Sc3Ga2Al3P8 [Cmm2, orthorhombic], -1.6% (001) biaxial strain by GGA-PBEsol => calculated band gap E_g 0.7 eV
GaAlP2 [R3m], on the lattice of GaAlAs2 by r²SCAN => mean NN distance 2.453 Å, mean distance d_avg of the 4 nearest atoms from the P site 2.456 Å
MgZnLa2Sn2 [Immm, orthorhombic] by r²SCAN => electronic density of states near the Fermi level (within about 0.2 eV) 0.459 states/eV per atom, Voigt–Reuss–Hill shear modulus 34.11 GPa, VRH-averaged elastic modulus E 84.79 GPa, Voigt-Reuss-Hill Poisson ratio ν_VRH 0.243, longitudinal wave velocity of the polycrystalline aggregate 4.073 km s⁻¹, aggregate shear-wave velocity V_S 2.374 km s⁻¹
Li2SrSnSe4 [I-42m, tetragonal] by GGA-PBEsol => mean atomic volume 25 Å³/atom
Al7PSb6 [I-4m2, tetragonal] by PET-OMat-S (machine-learned potential) => mean atomic volume 29 Å³/atom
MgSnN2O8 [C2/m, monoclinic] by GGA-PBEsol => electron band mass 0.47 m0
PtRu5Al6 [Cmmm, orthorhombic] by GGA-PBEsol => electronic density of states near the Fermi level (within about 0.4 eV) 0.578 states/eV per atom
CaIrO3-type Al2O3 [Cmcm, orthorhombic] by evGW0@r2SCAN => calculated lowest direct band-gap energy E_dir 7.593 eV [measured: Al2O3 (R-3c): band gap = 9.0 eV]
La2OsRhSi4 [Amm2, orthorhombic], -2% uniaxial strain parallel to [100] by r²SCAN => a 4.051 Å, cell length b 4.308 Å, c-axis lattice parameter 17.36 Å, theoretical density 7.489 g/cm3, mean NN distance 2.566 Å, minimum first-shell coordination distance d_min of Os 2.350 Å
K3Li2Nb5O15 [P4/mbm], +1.5% biaxial strain in the (110) plane by r²SCAN => mean atomic volume 13 Å³/atom
MgPd2Ga [Fm-3m, cubic] by PET-OMat-S (machine-learned potential) => mean atomic volume 15 Å³/atom
palmierite-type Ba3V2O8, -2% (0001) biaxial strain by HSE => lattice strain Δd/d_0 of the (0001) planes 1.410 %
Cu2GeSe3 [Cc, monoclinic] by r2SCAN0 (remark: doubtful) => calculated lowest direct band-gap energy E_dir 1.226 eV [measured: band gap = 0.81 eV (300 K, optical absorption edge)]
RhBiSe [P2_13, cubic], under 6 GPa pressure by GGA-PBEsol => threshold energy for strong absorption (10 per micrometer) 0.957 eV, reflectance R at λ = 589 nm 54.72 %, refractive index at a wavelength of 589 nm 4.106, extinction coefficient κ (λ = 589 nm) 3.194, refractive index at a wavelength of 193 nm 1.499, extinction coefficient κ (λ = 193 nm) 1.774
La2YCu3O6 [C2/m], +3% biaxial strain in the (001) plane by SevenNet-l3i5 (machine-learned potential) => mean atomic volume 18 Å³/atom
CsFe2Bi2 [I4/mmm, tetragonal] by PET-OMat-S (machine-learned potential) => C44 23.83 GPa, Voigt-Reuss-Hill Poisson ratio ν_VRH 0.274, longitudinal wave velocity of the polycrystalline aggregate 2.815 km s⁻¹, aggregate shear-wave velocity V_S 1.570 km s⁻¹, Debye temperature from elastic constants 173.4 K
NS2 [P42nm], at 4 GPa by TASK => calculated band gap E_g 1.4 eV
AgGaTe2 [P-4m2, tetragonal] by MACE-MPA-0 (machine-learned potential) => mean atomic volume 32 Å³/atom [measured: AgGaTe2 (I-42d): volume = 29.51 Å³/atom (diffraction)]
wurtzite-derived Mg2PN3, +0.75% uniaxial strain parallel to [001] by WC => calculated lowest direct band-gap energy E_dir 4.396 eV
CH7N7O4 [Pc], -3% biaxial strain in the (001) plane, other dimensions held by LDA => calculated band gap E_g 1.8 eV
CoWF6 [R-3, rhombohedral], with the lattice vectors of CoCrF6 by HSE => maximum local spin moment 2.747 μB
Lu3AlO6 [Cmc2_1, orthorhombic] by r²SCAN => electron band mass 0.40 m0
FeCo4Pt [P6/mmm, hexagonal], sheared by +4.5% between the [0001] and [11-20] axes by HISS => electronic density of states near the Fermi level (within about 0.2 eV) 0.264 states/eV per atom, spin polarisation in the vicinity of the Fermi level -22.26 %, maximum local spin moment 3.364 μB
ordered CdS0.2Se0.8 [I4/m, tetragonal] by GGA-PBEsol => mean atomic volume 22 Å³/atom